[r²SCAN+rVV10] triclinic KTi2VO6 (P-1): ΔE_f = -3.0 eV atom⁻¹
[r²SCAN] cubic PbBr2 (Fm-3m): ΔE_f = -1.0 eV atom⁻¹ [lab value: PbBr2 (Pnma): formation enthalpy -0.958 eV/atom (298 K)]
[r²SCAN+U] triclinic Fe2OF3 (P-1): ΔE_f = -2.3 eV atom⁻¹
[PBE] triclinic Hf7O8N4 (P1): ΔE_f = -2.8 eV atom⁻¹
[r²SCAN+rVV10] trigonal Li2CeCl6 (P-31m): ΔE_f = -2.2 eV atom⁻¹
[r²SCAN+U] orthorhombic NaLiFeO3 (Fdd2): ΔE_f = -1.7 eV atom⁻¹
[r²SCAN+U] RbK3Mn2F12 (P-4m2): ΔE_f = -2.9 eV atom⁻¹
[r²SCAN] Hg2FePd3Se6 (P-3m1): ΔE_f = -0.4 eV atom⁻¹
[r²SCAN] rhombohedral SrRuZn2 (R-3m), without spin polarization: ΔE_f = -0.1 eV atom⁻¹
[r²SCAN+rVV10] trigonal RbSb (P3_121): ΔE_f = -0.5 eV atom⁻¹ [lab value: RbSb (P212121): formation enthalpy -100 kJ/mol (298.15 K, National Bureau of Standards selected value)]
[r²SCAN] TlBO2 (P21): ΔE_f = -1.9 eV atom⁻¹
[r²SCAN] monoclinic Li3BaCd (Cm): ΔE_f = -0.1 eV atom⁻¹
[r²SCAN+rVV10] monoclinic As2O3 (P2_1): ΔE_f = -1.3 eV atom⁻¹ [lab value: As4O6 (monoclinic, P21/c): formation enthalpy -1309.6 kJ/mol (298 K)]
[r²SCAN+rVV10] cubic Na2NiCl6 (Fm-3m): ΔE_f = -1.3 eV atom⁻¹
[PBE] cubic Ni7Ga (Fm-3m): ΔE_f = -0.1 eV atom⁻¹
[r²SCAN+U] Rb2LiFeF6 (P4/mmm): ΔE_f = -2.9 eV atom⁻¹